Calculated properties

We ran PBE+U on rock-salt magnesia and found that its volume is 10 Å³/atom. Experiment gives it a volume of 9.35 Å³/atom (300 K, diffraction). When Al5P2As3 in I-4m2 (-2% uniaxial strain along [100]) is calculated with DFT-PBEsol, the volume is 22 Å³/atom. We ran rigid-ion Morse (force field) on zirconium oxide in Pbcn, #60 and found that its volume is 13 Å³/atom. Measurements on ZrO2 (P21/c) find a volume of 11.74 Å³/atom (diffraction). We ran r2SCAN+SOC on AuC₆ in P6/mmm, #191 (under an applied pressure of 9 GPa) and found that its volume is 11 Å³/atom.